Calculations on hexagonal MoN₂ in P6₃/mmc (P = 20 GPa) with B3LYP yield a computed lowest direct band-gap energy E_dir of 2.258 eV.
With DFT-PBEsol, we obtain for rhombohedral Ge₂Si₃C₂ in R3m a volume of 14.7 Å^3/atom.
Calculations on CdHgSeTe in P3m1 with r2SCANh yield a computed bandgap of 0.29 eV.
With DFT-PBEsol, we obtain for cubic ThO₂ in Fm-3m (uniaxially strained by -1.5% along [111]) (remark: without LO-TO splitting) a highest phonon wavenumber at q = 0 (without LO–TO splitting) of 458 cm-1. As measured, ThO2 (Fm-3m) has a highest zone-centre phonon of 466 cm⁻¹ (by Raman spectroscopy, on a single crystal).
Calculations on trigonal BaLaZn₂Sn₂ in P-3m1 (same cell size and shape as BaSrZn₂Sn₂) with DFT-PBEsol (remark: doubtful) yield an ωp ∥ c of 0.806 eV and a c-axis resistivity scaling figure of merit (ρ0λ) of 282.4 10⁻¹⁶ Ω m².
Calculations on monoclinic Li₂YScSeS₃ in Pm with vdW-DF-cx yield a volume of 19.4 Å^3/atom.
With hybrid DFT (HSE06), we obtain for rhombohedral ordered In₀.₄Al₀.₆N in R3m (P = 10 GPa) a computed bandgap of 2.24 eV.
With MACE-MPA-0 (machine-learned potential), we obtain for WTiSi2C4 in P3m1 an E_form of -0.03 eV/atom.
With PET-OMAD-S (machine-learned potential), we obtain for Ti6Zn2AlIn3 in I4mm a min. optical phonon freq. at Γ (imag. as negative) of 89.11 cm-1.
With DFT (r2SCAN), we obtain for monoclinic In₆GaAs₃Sb₄ in Cm a volume of 31.3 Å^3/atom.
With DFT (r2SCAN), we obtain for monoclinic Cd₃PBrI₂ in Pm (uniaxially strained by +1.5% along [010]) a min. optical phonon freq. at Γ (imag. as negative) of 23.55 cm-1, a relative permittivity εr (electronic contribution, averaged over directions) of 4.837 and an orientationally averaged refractive index in the long-wavelength limit of 2.199.
With vdW-DF-C09, we obtain for SrMg4Ge3 in P4/mmm a computed bandgap of 0.00 eV.